Cs2LiVI6 (P-3m1) by PBEsol → volume per atom 37.2 Å³ per atom
NiMn3 (I4/mmm) by PBEsol → volume per atom 10.6 Å³ per atom
CoMoTi4 (Cmmm) by PBEsol → volume per atom 14.7 Å³ per atom
Hf3PN (Cmcm) by HISS → volume per atom 15.3 Å³ per atom
AlLaF6 (Fm-3m), +2% [110] uniaxial strain by HSE06 → volume per atom 17.8 Å³ per atom
MgGeBi2 (P4/mmm) by optB88-vdW → volume per atom 27.4 Å³ per atom
strontium orthovanadate (C2/m) by HSE06 → volume per atom 14.2 Å³ per atom [experimental value: Sr3V2O8 (R-3m): volume 14.10 Å³/atom (diffraction)]
GaLuCl6 (C2) by rev-vdW-DF2 → volume per atom 25.6 Å³ per atom
BiLaRb2S4 (P2/m) by r2SCAN → volume per atom 29.8 Å³ per atom
Ta2LiNaO6 (R3), R3-ordered, unlike-pair fraction 46% by HSE06 → volume per atom 12.1 Å³ per atom
Ga2In (I4/mmm), +1% [100] uniaxial strain by r2SCAN → volume per atom 20.8 Å³ per atom
C5H13Cl3N2Zn (P21), pressurized to 8 GPa by rVV10 → volume per atom 8.5 Å³ per atom [experimental value: C5H13Cl3N2Zn (P21) at ambient pressure: volume 11.21 Å³/atom (293 K, diffraction)]